Computed values

Zr2TiN3 (space group P2/m); DFT (PBEsol); formation energy: -1.91 eV per atom
ordered Cs0.75Rb0.25H (space group Pm-3m); DFT (PBEsol); formation energy: -0.19 eV per atom
LaSi2TaO8 (space group I-4m2); PW91 (remark: doubtful: it includes the strain energy of another functional's geometry); formation energy: -2.83 eV per atom
ordered Hf0.5Zr1.5Ga (space group Fmm2); DFT (r2SCAN); formation energy: -0.52 eV per atom
zinc-blende CdS (space group F-43m); DFT (r2SCAN) (remark: doubtful: it includes the strain energy of another functional's geometry); formation energy: -0.79 eV per atom [measured: formation enthalpy = -148 kJ/mol (give or take 0.022, at 298 K, by oxide melt solution calorimetry)]
In2Al8P5Sb4As (space group Cm); DFT (PBEsol); formation energy: -0.28 eV per atom
Hf2ZrC3 (space group C2/m); DFT (r2SCAN); formation energy: -1.14 eV per atom
TiTaSi4 (space group C2/m); DFT (r2SCAN); formation energy: -0.40 eV per atom
TaMo2SnS8 (space group P-6m2); DFT (r2SCAN) (remark: doubtful: it includes the strain energy of another functional's geometry); formation energy: -0.77 eV per atom
1T-CrTe2; DFT (LDA) (remark: doubtful: it includes the strain energy of another functional's geometry); formation energy: -0.07 eV per atom
NbNO (space group I4_1md); SevenNet-l3i5 (machine-learned potential); formation energy: -1.58 eV per atom
SnPtS4 (space group Imma); SCAN (remark: doubtful: it includes the strain energy of another functional's geometry); formation energy: -0.51 eV per atom
Co3Ir (space group Pmm2); RPBE (remark: doubtful: it includes the strain energy of another functional's geometry); formation energy: 0.02 eV per atom
HfTiV2O8 (space group Cm); DFT (r2SCAN); formation energy: -3.05 eV per atom
TiSnS4 (space group P2/m); PET-MAD-S 1.6 (machine-learned potential) (remark: doubtful: it includes the strain energy of another functional's geometry); formation energy: -0.98 eV per atom
Pb2SnS3 (space group P2_1/m); TPSS (remark: doubtful: it includes the strain energy of another functional's geometry); formation energy: -0.54 eV per atom
GaSb (space group Pa-3); DFT (PBE); formation energy: -0.07 eV per atom [measured: GaSb (F-43m): formation enthalpy = -41.8 kJ/mol (298 K)]
LiNbO3 (space group C2/m); DFT (LDA); formation energy: -2.89 eV per atom [measured: LiNbO3 (hexagonal, R3c): formation enthalpy = -1365.2 kJ/mol (298 K)]
CdHgZnS3 (space group P3m1); DFT (LDA) (remark: doubtful: it includes the strain energy of another functional's geometry); formation energy: -0.57 eV per atom
W2MoSi3Ge3 (space group C2); r²SCAN+D3(BJ)-ATM; formation energy: -0.10 eV per atom
ordered Hf0.5Ti0.5O2 (space group P-42_1m); SevenNet-l3i5 (machine-learned potential); formation energy: -3.26 eV per atom [measured: HfTiO4 (orthorhombic alpha-PbO2 type, disordered, Pbcn): formation enthalpy = -2034 kJ/mol (powder, 298 K, oxide-melt solution calorimetry with tabulated oxide enthalpies)]
SnGe2O6 (space group C2); DFT (PBE); formation energy: -1.50 eV per atom
ordered W0.5Mo0.5S2 (space group C2/m), atomically thin sheet, 1-layer-thick film; PET-OMat-S (machine-learned potential) (remark: doubtful: it includes the strain energy of another functional's geometry); formation energy: -0.86 eV per atom
NbSnSe2Te2 (space group P2/m), atomically thin sheet, 1-layer-thick film; rev-vdW-DF2; formation energy: -0.28 eV per atom